Simulation summary

DFT-PBEsol run on BaSrAl4Ge4 (Cmmm) finished: incompressibility = 51 GPa
PET-OMat-S (machine-learned potential) run on Co3NiCu4 (P3m1) finished: incompressibility = 167 GPa
MACE-MPA-0 (machine-learned potential) run on LaScO3 (R3c) finished: incompressibility = 113 GPa
DFT-r2SCAN run on Hf3Zr2TiAg6 (Cmm2) finished: incompressibility = 122 GPa
PET-OMAD-S (machine-learned potential) run on Sc8P4Se3S (Fmm2) finished: incompressibility = 87 GPa
DFT-PBEsol run on Mg4Rh2SnGe (P-6m2) finished: incompressibility = 93 GPa
DFT-r2SCAN run on MgGdAg (P-62m) (remark: not the ground state; doubtful: it relaxed to a cell whose proportions differ from the given one's by over 8%) finished: incompressibility = 58 GPa
SevenNet-l3i5 (machine-learned potential) run on CdZn2HgTe4 (I-4) finished: incompressibility = 39 GPa
MACE-MPA-0 (machine-learned potential) run on MgCdHgZnS4 (I-4) finished: incompressibility = 55 GPa
PET-OMAD-S (machine-learned potential) run on TaSi2C3 (I-4m2) finished: incompressibility = 207 GPa
PET-OMat-S (machine-learned potential) run on RhPd2Pt6 (Immm) finished: incompressibility = 221 GPa
PET-OMAD-S (machine-learned potential) run on RbBeI3 (C2/m) finished: incompressibility = 9 GPa
PET-OMat-S (machine-learned potential) run on open-framework Si (Si24) finished: incompressibility = 75 GPa; vs experimental value: bulk modulus = 91 GPa (powder, synchrotron X-ray diffraction in a diamond anvil cell)
MACE-MPA-0 (machine-learned potential) run on Pd3Au7 (C2/m) finished: incompressibility = 142 GPa
PET-MAD-S 1.6 (machine-learned potential) run on Y2Ni2O5 (P42/m) finished: incompressibility = 168 GPa
DFT-PBEsol run on ZrCrB (P4/nmm) finished: incompressibility = 201 GPa
EAM (force field) run on Co4NiPt4Cu (Cm) finished: incompressibility = 198 GPa
DFT-PBEsol run on Ag8Sn (I4/mmm) finished: incompressibility = 111 GPa
DFT-PBEsol run on V5Cr4Ni (P4/mmm) finished: incompressibility = 235 GPa
DFT-PBEsol run on TaNbW2Mo4 (P2/m) finished: incompressibility = 270 GPa
DFT-PBEsol run on CaScCu2Ga2 (P-3m1) finished: incompressibility = 72 GPa
PET-OMat-S (machine-learned potential) run on TaNbPt4Al10 (Cmmm) finished: incompressibility = 137 GPa
SevenNet-0+D3(BJ) (machine-learned potential) run on rhombohedral perovskite KNbO3 finished: incompressibility = 123 GPa; vs experimental value: KNbO3 (orthorhombic, Amm2): bulk modulus = 143 GPa (300 K, isothermal, Murnaghan fit up to 12 GPa, X-ray diffraction under pressure)
rVV10 run on HgS (C2) finished: incompressibility = 25 GPa; vs experimental value: HgS (phase not stated): bulk modulus = 68.6 GPa